First-principles data

Calculations on RuPtCuAl3 (space group I4/mmm) with PET-MAD-S 1.6 (machine-learned potential) yield a B0 of 164 GPa. Calculations on ordered Mg0.75Zn0.25Au (space group No. 123) with HSE06 hybrid DFT (remark: doubtful: it includes the strain energy of another functional's geometry) yield a ΔHf of -0.5 eV per atom. With LDA (VWN), we obtain for CaMgIn (space group No. 129) a calculated bandgap of 0.0 eV. Calculations on InAl2P2N (space group No. 44) with HSE06 hybrid DFT yield a calculated lowest direct bandgap of 1.777 eV. Calculations on Mg6SO3Se2 (space group No. 1) (+2% biaxial strain in the (100) plane) with HSE06 hybrid DFT yield a calculated bandgap of 2.6 eV. Calculations on Mg2Al3InO8 (space group Cm) with optB88-vdW yield a ΔHf of -2.9 eV per atom. With MACE-MPA-0 (machine-learned potential), we obtain for ordered Zr0.25Ti0.75Si (space group No. 8) (+2% uniaxial strain along [100]) (remark: without LO-TO splitting) a top zone-centre optical mode of 417 1/cm. With TM, we obtain for ordered Rb0.8Cs0.2H (space group No. 166) (remark: doubtful) a directionally averaged hole effective mass (harmonic mean) of 0.861 mₑ. With HSE06 hybrid DFT, we obtain for ordered ZnS0.2Te0.8 (space group No. 82) a calculated bandgap of 2.2 eV. With r2SCAN meta-GGA, we obtain for CaAsN (space group No. 11) a volume of 18 Å³/atom. With DFT (PBEsol), we obtain for CsAgI2 (space group No. 129) a calculated lowest direct bandgap of 1.808 eV. As measured, unstrained NaCdPO4 (Pna21) has a volume of 12.71 Å³/atom (diffraction). Calculations on sodium cadmium phosphate (space group No. 82) (+3% biaxial strain in the (100) plane) with MACE-MPA-0 (machine-learned potential) yield a volume of 17 Å³/atom.